DFT results

Ruddlesden-Popper Sr₂ZrO₄ / revTPSS (remark: doubtful) / average electron effective mass 0.52 m₀
cubic H₄NBr (P4̄3m, #215) / r2SCAN+rVV10 / formation energy from the elements -0.66 eV/atom; vs experiment: H4NBr (solid, Pm-3m): formation enthalpy -270.8 kJ/mol (298 K)
tetragonal NaAs (P4/mmm, #123) / SevenNet-l3i5 (machine-learned potential) / atomic volume 20.5 Å3/atom
Nb3Si (P42/n), on the lattice of Zr3Si / r2SCAN meta-GGA / mean nearest-neighbour (NN) spacing 2.751 Å / average distance from the Nb site to its first coordination shell 3.152 Å
tetragonal NbWMo₂Si₈ (I4̄m2, #119) / SCAN (remark: doubtful: it includes the strain energy of another functional's geometry) / formation energy from the elements -0.39 eV/atom
orthorhombic In₂O₃ (Fdd2, #43) / PET-OMat-S (machine-learned potential) / atomic volume 12.8 Å3/atom; vs experiment: In2O3 (R-3c): volume 12.61 Å³/atom (diffraction)
Ge₂SSe, two-dimensional (2D) nanosheet, both in-plane lattice constants changed by +4% / DFT-LDA / minimum optical phonon frequency ω_min at the Γ point (imaginary modes negative) 72.93 1/cm
MoSSe, two-dimensional (2D) nanosheet, both in-plane lattice constants changed by +2% / GGA-PBE / theoretical minimum vertical band gap 1.488 eV